DFT results

crystal & space group & system & method & remark & result & measured \\
\hline
Sr11Lu24MgO48 & Imm2 & - & r2SCAN & - & magnetic moment per atom 0.00 μB/atom & - \\
TaPd & P4/nmm, no. 129 & - & r2SCAN, with the LDA for the positron & - & lifetime of delocalized positrons in the perfect lattice 106 ps & - \\
rock-salt LiCl & Fm$\bar{3}$m, no. 225 & - & r2SCAN & - & ρ$_{calc}$ 2.11 g/cm³; energy above the lowest-energy combination of other phases -2017 meV atom⁻¹; cohesive energy (E$_{coh}$) 3.51 eV/atom & density 2.074 g/cm³ (rock salt, 300 K, X-ray density), cohesive energy 682 kJ/mol (heats of formation) \\
PrLuO$_3$ perovskite & - & - & r2SCAN & - & shear modulus 76 GPa; tensile modulus 196 GPa & - \\
Ba$_8$Ti$_3$Nb$_4$O$_{24}$ & P3m1, no. 156 & (11$\bar{2}$0) face & HSE06, as a correction to r2SCAN+rVV10 & a learned potential puts a cut that couldn't be used 0.31 J/m² lower & IP (HSE06) 7.02 eV; EA (HSE06) 3.45 eV & - \\
PdBi & P6$_3$/mmc, no. 194 & (10$\bar{1}$1) face & r2SCAN+rVV10 & - & specific surface energy 0.99 J/m² & - \\
GeNb$_2$Te$_4$ & P2$_1$/c, no. 14 & - & r2SCAN+D4 & - & E$_{exf}$ 16.2 meV/Å^2; exfoliation energy per unit area without the van der Waals term 4.34 meV/Å^2 & - \\
AgHg$_2$InTe$_4$ & I$\bar{4}$2m, no. 121 & (1 0 1) face & r2SCAN+rVV10 & perhaps lowered by a distortion & specific surface energy 0.33 J/m² & - \\
SrHgCd$_2$ & Cmcm, no. 63 & pH: 7 & a Pourbaix diagram (r2SCAN, with tabulated energies of ions and oxides) & - & thermodynamic driving force for aqueous decomposition at pH 7 and a potential of 0 V 1.12 eV/atom; fraction of atoms, not counting oxygen and hydrogen, that pass into solution or the gas phase at pH 7 and a potential of 0 V 75 %; volume of oxygen-bearing solid decomposition products relative to the original volume at 0 V and pH 7 0.0 & - \\
InI & Cmcm & (010) surface & r2SCAN+rVV10 & on (010), next to In & dissociative adsorption barrier of gas-phase CH$_4$ with the functional used in this calculation 3.82 eV; dissociation barrier of adsorbed CH$_4$ with the functional used in this calculation 3.94 eV; transition-state energy for CH$_4$ dissociation with the trial's functional 3.82 eV; dissociative adsorption energy of CH$_4$ (adjacent fragments) with the functional used in this run 1.30 eV & - \\
TiSn$_4$O$_{10}$ & P$\bar{1}$, no. 2 & - & r2SCAN & - & self-trapping energy E$_{ST}$ of a hole 0.27 eV; depth of the hole polaron level 1.36 eV & - \\
ordered Sn$_{0.5}$Ge$_{0.5}$S & Pmc2$_1$, no. 26 & (0 0 1) face & r2SCAN+rVV10 & - & specific surface energy 0.29 J/m² & - \\
Ca2Pd3Al & R-3m & - & r2SCAN & - & magnetic moment per atom 0.00 μB/atom & - \\
TaMn2 & P63/mmc & no spin & r2SCAN & - & E$_f$ 0.07 eV/atom & TaMn2 (P63/mmc): formation enthalpy -43 kJ/mol (give or take 0.026, by direct synthesis calorimetry) \\
Zr2Ge & I4/mcm & - & r2SCAN+rVV10, Reuss's bound at 300 K & - & bulk modulus in the Reuss approximation at T = 300 K from the r2SCAN meta-GGA 125.9 GPa & - \\
HfAl$_2$Ge & I4/mmm, no. 139 & - & r2SCAN+rVV10 & - & ρ$_{calc}$ 7.55 g/cm³; energy above the lowest-energy combination of other phases 27 meV atom⁻¹; cohesive energy (E$_{coh}$) 4.96 eV/atom; total density of states (TDOS) at E$_F$ 0.35 per eV per atom & - \\
CaTi$_4$N$_6$ & C2/m, no. 12 & (1 0 $\bar{1}$) face & r2SCAN & - & VBM depth below vacuum 3.95 eV & - \\
olivine-type Ca$_2$SnS$_4$ & - & - & HSE06 & - & calculated VBM–CBM gap 3.45 eV & Ca2SnS4 (orthorhombic): band gap 2.32 eV \\
BaMg$_2$Sb$_2$ & P$\bar{3}$m1, no. 164 & - & r2SCAN+rVV10 & - & ρ$_{calc}$ 4.44 g/cm³; energy above the lowest-energy combination of other phases -112 meV atom⁻¹; cohesive energy (E$_{coh}$) 3.25 eV/atom & density 4.47 g/cm³ (Al2CaSi2 type, X-ray density) \\
MgSbF$_5$ & C2/c, no. 15 & - & r2SCAN+rVV10 & - & ρ$_{calc}$ 4.13 g/cm³; energy above the lowest-energy combination of other phases 72 meV atom⁻¹; cohesive energy (E$_{coh}$) 4.31 eV/atom & - \\
MgV$_{36}$Rh$_{17}$C$_{18}$ & P$\bar{6}$m2, no. 187 & - & r2SCAN & - & shear modulus 101 GPa; tensile modulus 267 GPa & - \\
Cu$_{15}$Cd$_8$TiSn$_8$Te$_{16}$S$_{16}$ & P1, no. 1 & - & r2SCAN+rVV10 & - & ρ$_{calc}$ 5.57 g/cm³; energy above the lowest-energy combination of other phases 97 meV atom⁻¹; cohesive energy (E$_{coh}$) 3.39 eV/atom & - \\
Hf2SnC MAX phase & P63/mmc & (10-10) surface & r2SCAN & - & specific surface energy 1.67 J/m² & - \\
Pd$_7$B$_3$ & P6$_3$mc, no. 186 & - & PBEsol & - & bulk elastic modulus 212 GPa & - \\
Al$_3$BN$_4$ & Cm, no. 8 & - & r2SCAN & - & average volume per atom 9.3 Å^3/atom & - \\
MgCu4Sn-type YMgNi$_4$ & - & (3 1 1) face & r2SCAN & - & specific surface energy 1.81 J/m² & - \\
CdBeTe$_2$ & I$\bar{4}$2d, no. 122 & - & the study of doping limits (r2SCAN+rVV10, against HSE06's band edges) & - & p-type doping limit relative to the valence band maximum -0.61 eV; depth of the n-type pinning level below the bottom of the conduction band 0.876 eV & - \\
ordered Hf$_{0.8}$Zr$_{0.2}$C & I4/m, no. 87 & V$_\text{C}^{×}$ defect & r2SCAN & - & total magnetic moment change ΔM upon vacancy formation 0.00 μ_B & - \\
gamma-CuI & F-43m & - & r2SCAN+rVV10 & with spin-orbit coupling & energy above the lowest-energy combination of other phases 34 meV atom⁻¹ & - \\
Na$_2$ZnSiO$_4$ & Pc, no. 7 & - & derived from HSE06, and from the study of self-trapping (r2SCAN, with the carrier's self-interaction removed), with any spin-orbit correction & - & calculated conduction band minimum relative to the small hole polaron level, with any spin-orbit correction to E$_g$ 3.36 eV & - \\
Lu$_2$Cu$_2$Ga$_3$ & Cmmm, no. 65 & - & r2SCAN & - & average volume per atom 17.3 Å^3/atom & - \\
Y$_2$CrSbO$_7$ & Imma, no. 74 & - & r2SCAN & - & ρ$_{calc}$ 5.82 g/cm³; energy above the lowest-energy combination of other phases -9 meV atom⁻¹; cohesive energy (E$_{coh}$) 6.01 eV/atom & - \\